Calculated properties

Ti2V2C3 (space group C2/m)
functional: r2SCAN meta-GGA
remark: metallic, and in good metals electrons carry most of the heat
Wiedemann–Franz electronic thermal conductivity at 300 K: 38 W/mK
K/μ: 1.37
compressional wave velocity: 9.07 km/s
sound velocity vT (shear mode): 5.52 km/s
Debye sound velocity vD: 6.10 km/s
θ_Debye: 822 K
κ_min: 2.3 W/mK

Ti2IrPtCu2Al2 (space group P-4m2)
functional: r2SCAN meta-GGA
remark: metallic, and in good metals electrons carry most of the heat
Wiedemann–Franz electronic thermal conductivity at 300 K: 9.7 W/mK
K/μ: 3.68
compressional wave velocity: 5.11 km/s
sound velocity vT (shear mode): 2.28 km/s
Debye sound velocity vD: 2.58 km/s
θ_Debye: 317 K
κ_min: 0.92 W/mK

AgAu3 (space group I4/mmm)
functional: r2SCAN meta-GGA
remark: metallic, and in good metals electrons carry most of the heat
Wiedemann–Franz electronic thermal conductivity at 300 K: 220 W/mK
K/μ: 5.68
compressional wave velocity: 3.22 km/s
sound velocity vT (shear mode): 1.22 km/s
Debye sound velocity vD: 1.38 km/s
θ_Debye: 158 K
κ_min: 0.47 W/mK

TmRu2Ge2 (space group I4/mmm)
functional: r2SCAN meta-GGA
remark: metallic, and in good metals electrons carry most of the heat
Wiedemann–Franz electronic thermal conductivity at 300 K: 31 W/mK
K/μ: 2.43
compressional wave velocity: 4.90 km/s
sound velocity vT (shear mode): 2.53 km/s
Debye sound velocity vD: 2.83 km/s
θ_Debye: 326 K
κ_min: 0.83 W/mK

Hf3In (space group Pm-3m)
functional: r2SCAN meta-GGA
remark: metallic, and in good metals electrons carry most of the heat
Wiedemann–Franz electronic thermal conductivity at 300 K: 21 W/mK
K/μ: 1.64
compressional wave velocity: 3.98 km/s
sound velocity vT (shear mode): 2.31 km/s
Debye sound velocity vD: 2.56 km/s
θ_Debye: 275 K
κ_min: 0.62 W/mK

BaRuIrAs2 (space group I-4m2)
functional: r2SCAN meta-GGA
remark: metallic, and in good metals electrons carry most of the heat
Wiedemann–Franz electronic thermal conductivity at 300 K: 16 W/mK
K/μ: 1.99
compressional wave velocity: 4.13 km/s
sound velocity vT (shear mode): 2.27 km/s
Debye sound velocity vD: 2.53 km/s
θ_Debye: 270 K
κ_min: 0.62 W/mK

NbVAl (space group Imma)
functional: r2SCAN meta-GGA
remark: metallic, and in good metals electrons carry most of the heat
Wiedemann–Franz electronic thermal conductivity at 300 K: 14 W/mK
K/μ: 1.75
compressional wave velocity: 6.68 km/s
sound velocity vT (shear mode): 3.80 km/s
Debye sound velocity vD: 4.23 km/s
θ_Debye: 503 K
κ_min: 1.3 W/mK

NbW3 (space group Fm-3m)
functional: r2SCAN meta-GGA
remark: metallic, and in good metals electrons carry most of the heat
Wiedemann–Franz electronic thermal conductivity at 300 K: 160 W/mK
K/μ: 2.25
compressional wave velocity: 5.26 km/s
sound velocity vT (shear mode): 2.78 km/s
Debye sound velocity vD: 3.11 km/s
θ_Debye: 365 K
κ_min: 0.94 W/mK

TiIr2Cu (space group P4/mmm)
functional: r2SCAN meta-GGA
remark: metallic, and in good metals electrons carry most of the heat
Wiedemann–Franz electronic thermal conductivity at 300 K: 27 W/mK
K/μ: 2.28
compressional wave velocity: 5.24 km/s
sound velocity vT (shear mode): 2.76 km/s
Debye sound velocity vD: 3.08 km/s
θ_Debye: 383 K
κ_min: 1.0 W/mK

Sc3Ru2In3 (space group P-62m)
functional: r2SCAN meta-GGA
remark: metallic, and in good metals electrons carry most of the heat
Wiedemann–Franz electronic thermal conductivity at 300 K: 16 W/mK
K/μ: 2.38
compressional wave velocity: 4.67 km/s
sound velocity vT (shear mode): 2.42 km/s
Debye sound velocity vD: 2.71 km/s
θ_Debye: 299 K
κ_min: 0.73 W/mK

C15 ZrFe2 (space group Fd-3m)
functional: r2SCAN meta-GGA
remark: metallic, and in good metals electrons carry most of the heat
electronic contribution to the thermal conductivity (WF law, PBEsol, 300 K): 28 W/mK
K/μ: 1.58
compressional wave velocity: 5.73 km/s
sound velocity vT (shear mode): 3.35 km/s
Debye sound velocity vD: 3.72 km/s
θ_Debye: 450 K
κ_min: 1.1 W/mK
measured: longitudinal speed of sound 5674 m/s, or 5.674 km/s (C15 Laves, polycrystal, 0.9% porosity, ultrasonic pulse-echo), transverse speed of sound 3.142 km/s (polycrystal, 99.1% dense, ultrasonic), Debye temperature 432 K (polycrystal, from elastic constants, from sound velocities)

Sc2MgIn (space group Cmcm)
functional: r2SCAN meta-GGA
remark: metallic, and in good metals electrons carry most of the heat
Wiedemann–Franz electronic thermal conductivity at 300 K: 30 W/mK
K/μ: 1.84
compressional wave velocity: 5.08 km/s
sound velocity vT (shear mode): 2.85 km/s
Debye sound velocity vD: 3.18 km/s
θ_Debye: 335 K
κ_min: 0.75 W/mK

Sc3As2 (space group Pnma)
functional: r2SCAN meta-GGA
remark: metallic, and in good metals electrons carry most of the heat
Wiedemann–Franz electronic thermal conductivity at 300 K: 8.3 W/mK
K/μ: 1.56
compressional wave velocity: 6.06 km/s
sound velocity vT (shear mode): 3.56 km/s
Debye sound velocity vD: 3.95 km/s
θ_Debye: 429 K
κ_min: 0.98 W/mK

HfZnGaAl (space group Pmmm)
functional: r2SCAN meta-GGA
remark: metallic, and in good metals electrons carry most of the heat
Wiedemann–Franz electronic thermal conductivity at 300 K: 100 W/mK
K/μ: 1.44
compressional wave velocity: 5.09 km/s
sound velocity vT (shear mode): 3.05 km/s
Debye sound velocity vD: 3.38 km/s
θ_Debye: 398 K
κ_min: 0.97 W/mK

L21 Co2VAl
functional: r2SCAN meta-GGA
remark: metallic, and in good metals electrons carry most of the heat
electronic contribution to the thermal conductivity (WF law, PBEsol, 300 K): 49 W/mK
K/μ: 1.69
compressional wave velocity: 7.29 km/s
sound velocity vT (shear mode): 4.19 km/s
Debye sound velocity vD: 4.65 km/s
θ_Debye: 610 K
κ_min: 1.7 W/mK

Ti2GeN (space group P63/mmc)
functional: r2SCAN meta-GGA
remark: metallic, and in good metals electrons carry most of the heat
Wiedemann–Franz electronic thermal conductivity at 300 K: 38 W/mK
K/μ: 1.92
compressional wave velocity: 7.15 km/s
sound velocity vT (shear mode): 3.96 km/s
Debye sound velocity vD: 4.41 km/s
θ_Debye: 563 K
κ_min: 1.5 W/mK

CaY2Au3 (space group P4/mmm)
functional: r2SCAN meta-GGA
remark: metallic, and in good metals electrons carry most of the heat
Wiedemann–Franz electronic thermal conductivity at 300 K: 35 W/mK
K/μ: 2.61
compressional wave velocity: 3.45 km/s
sound velocity vT (shear mode): 1.74 km/s
Debye sound velocity vD: 1.95 km/s
θ_Debye: 203 K
κ_min: 0.47 W/mK

HfVGa (space group Imma)
functional: r2SCAN meta-GGA
remark: metallic, and in good metals electrons carry most of the heat
Wiedemann–Franz electronic thermal conductivity at 300 K: 9.2 W/mK
K/μ: 1.53
compressional wave velocity: 4.84 km/s
sound velocity vT (shear mode): 2.86 km/s
Debye sound velocity vD: 3.16 km/s
θ_Debye: 367 K
κ_min: 0.89 W/mK

D03 FeCo3
functional: r2SCAN meta-GGA
remark: metallic, and in good metals electrons carry most of the heat
electronic contribution to the thermal conductivity (WF law, PBEsol, 300 K): 200 W/mK
K/μ: 1.98
compressional wave velocity: 6.28 km/s
sound velocity vT (shear mode): 3.45 km/s
Debye sound velocity vD: 3.85 km/s
θ_Debye: 512 K
κ_min: 1.5 W/mK

La3BiSe2 (space group P-3m1)
functional: r2SCAN+rVV10
remark: metallic, and in good metals electrons carry most of the heat
r²SCAN Wiedemann-Franz electronic thermal conductivity κel at 300 K: 16 W/mK
K/μ: 1.91
compressional wave velocity: 4.01 km/s
sound velocity vT (shear mode): 2.23 km/s
Debye sound velocity vD: 2.48 km/s
θ_Debye: 236 K
κ_min: 0.48 W/mK

Re3As7 (space group Im-3m)
functional: r2SCAN meta-GGA
remark: metallic, and in good metals electrons carry most of the heat
Wiedemann–Franz electronic thermal conductivity at 300 K: 1.7 W/mK
K/μ: 1.93
compressional wave velocity: 5.25 km/s
sound velocity vT (shear mode): 2.91 km/s
Debye sound velocity vD: 3.24 km/s
θ_Debye: 375 K
κ_min: 0.93 W/mK

TaSi2 (space group I4/mmm)
functional: r2SCAN meta-GGA
remark: metallic, and in good metals electrons carry most of the heat
Wiedemann–Franz electronic thermal conductivity at 300 K: 75 W/mK
K/μ: 1.25
compressional wave velocity: 6.63 km/s
sound velocity vT (shear mode): 4.12 km/s
Debye sound velocity vD: 4.54 km/s
θ_Debye: 555 K
κ_min: 1.4 W/mK
measured: TaSi2 (P6222): Debye temperature 552 K (from elastic constants, resonant ultrasound)

RhZn2In (space group I-4m2)
functional: r2SCAN meta-GGA
remark: metallic, and in good metals electrons carry most of the heat
Wiedemann–Franz electronic thermal conductivity at 300 K: 29 W/mK
K/μ: 2.56
compressional wave velocity: 4.65 km/s
sound velocity vT (shear mode): 2.36 km/s
Debye sound velocity vD: 2.64 km/s
θ_Debye: 317 K
κ_min: 0.84 W/mK

Ta2IrAl3 (space group P63/mmc)
functional: r2SCAN meta-GGA
remark: metallic, and in good metals electrons carry most of the heat
Wiedemann–Franz electronic thermal conductivity at 300 K: 16 W/mK
K/μ: 1.69
compressional wave velocity: 5.60 km/s
sound velocity vT (shear mode): 3.22 km/s
Debye sound velocity vD: 3.57 km/s
θ_Debye: 429 K
κ_min: 1.1 W/mK

Pt2In3 (space group P-3m1)
functional: r2SCAN meta-GGA
remark: metallic, and in good metals electrons carry most of the heat
Wiedemann–Franz electronic thermal conductivity at 300 K: 80 W/mK
K/μ: 2.72
compressional wave velocity: 3.97 km/s
sound velocity vT (shear mode): 1.97 km/s
Debye sound velocity vD: 2.21 km/s
θ_Debye: 242 K
κ_min: 0.59 W/mK

ZrRh2Zn (space group Fm-3m)
functional: r2SCAN meta-GGA
remark: metallic, and in good metals electrons carry most of the heat
Wiedemann–Franz electronic thermal conductivity at 300 K: 50 W/mK
K/μ: 2.64
compressional wave velocity: 5.42 km/s
sound velocity vT (shear mode): 2.72 km/s
Debye sound velocity vD: 3.05 km/s
θ_Debye: 365 K
κ_min: 0.98 W/mK

Ti4Ru5Zn (space group P4/mmm)
functional: r2SCAN meta-GGA
remark: metallic, and in good metals electrons carry most of the heat
Wiedemann–Franz electronic thermal conductivity at 300 K: 62 W/mK
K/μ: 2.07
compressional wave velocity: 6.40 km/s
sound velocity vT (shear mode): 3.47 km/s
Debye sound velocity vD: 3.88 km/s
θ_Debye: 476 K
κ_min: 1.3 W/mK

NiCu2 (space group P-3m1)
functional: r2SCAN meta-GGA
remark: metallic, and in good metals electrons carry most of the heat
Wiedemann–Franz electronic thermal conductivity at 300 K: 240 W/mK
K/μ: 2.51
compressional wave velocity: 5.50 km/s
sound velocity vT (shear mode): 2.81 km/s
Debye sound velocity vD: 3.15 km/s
θ_Debye: 420 K
κ_min: 1.2 W/mK

SrCu2Sn2 (space group C2/m)
functional: r2SCAN meta-GGA
remark: metallic, and in good metals electrons carry most of the heat
Wiedemann–Franz electronic thermal conductivity at 300 K: 38 W/mK
K/μ: 1.79
compressional wave velocity: 3.99 km/s
sound velocity vT (shear mode): 2.26 km/s
Debye sound velocity vD: 2.51 km/s
θ_Debye: 265 K
κ_min: 0.60 W/mK

Ti3Nb3Au2 (space group R32)
functional: r2SCAN meta-GGA
remark: metallic, and in good metals electrons carry most of the heat
Wiedemann–Franz electronic thermal conductivity at 300 K: 12 W/mK
K/μ: 2.06
compressional wave velocity: 5.38 km/s
sound velocity vT (shear mode): 2.92 km/s
Debye sound velocity vD: 3.26 km/s
θ_Debye: 377 K
κ_min: 0.94 W/mK

Pd2AuZn6 (space group P-62m)
functional: r2SCAN meta-GGA
remark: metallic, and in good metals electrons carry most of the heat
Wiedemann–Franz electronic thermal conductivity at 300 K: 66 W/mK
K/μ: 4.62
compressional wave velocity: 3.99 km/s
sound velocity vT (shear mode): 1.64 km/s
Debye sound velocity vD: 1.85 km/s
θ_Debye: 225 K
κ_min: 0.67 W/mK

ordered YTe0.5S0.5 (space group R-3m)
functional: r2SCAN+rVV10
remark: metallic, and in good metals electrons carry most of the heat
r²SCAN Wiedemann-Franz electronic thermal conductivity κel at 300 K: 12 W/mK
K/μ: 1.96
compressional wave velocity: 4.91 km/s
sound velocity vT (shear mode): 2.70 km/s
Debye sound velocity vD: 3.01 km/s
θ_Debye: 308 K
κ_min: 0.68 W/mK